First-principles data

Q: What does PBEsol give for orthorhombic Au2Ti3Ta (Amm2)?
A: The min. optical phonon freq. at Γ (imag. as negative) is 63.78 cm-1.

Q: What does PBEsol give for monoclinic HgCdMg2Se4 (Pm) (remark: without LO-TO splitting)?
A: The highest Γ-point phonon frequency is 294 cm-1.

Q: What does HISS give for La3Y3Bi3Te2Se (Cm) (at 1 GPa)?
A: The calculated E_g is 0.0 eV.

Task: estimate the HSE12s result for hexagonal Al2CuRh (P6_3mc).
Answer: calculated E_g 0.0 eV

Task: estimate the r²SCAN result for triclinic In2ZnS2TeSe (P1).
Answer: direction-averaged hole mass m_h (harmonic mean) 0.339 m_e, highest zone-center phonon frequency of the computed cell 307.2 cm-1 and ΔH_mix relative to ZnIn2S2Se2 (P1) and ZnIn2S2Te2 (P1) 3.279 meV per atom

Task: estimate the HSEsol result for trigonal Sn3S5Se (P31m) (+0.75% biaxial strain in the (0001) plane).
Answer: calculated E_g 2.0 eV

Task: estimate the LDA result for Cd2ZnSe2Te (P3m1).
Answer: volume 28 A^3/atom

Q: What does PET-OMat-S (machine-learned potential) give for monoclinic Ga2Pt3NiCa4 (Cm)?
A: The aggregate shear-wave velocity V_S is 2.115 km s⁻¹ and the Debye characteristic temperature from elastic data is 254.5 K.

Task: estimate the rVV10 result for monoclinic SnTi2ZrS8 (P2/m) (+1.5% biaxial strain in the (001) plane).
Answer: min. optical phonon freq. at Γ (imag. as negative) -113.3 cm-1

Q: What does HSE12 give for Co3TlAl2 (P4/mmm)?
A: The bulk modulus is 172 GPa.

Task: estimate the vdW-DF2 result for cubic CdBa2SbO6 (Fm-3m) (remark: without LO-TO splitting).
Answer: highest Γ-point phonon frequency 623 cm-1

Q: What does MACE-MPA-0 (machine-learned potential) give for rutile plumbic oxide (+1.5% uniaxial strain along [100]) (remark: without LO-TO splitting)?
A: The highest Γ-point phonon frequency is 599 cm-1.
In experiments on unstrained PbO2 (P42/mnm), the highest zone-centre phonon is 653 cm⁻¹ (Raman).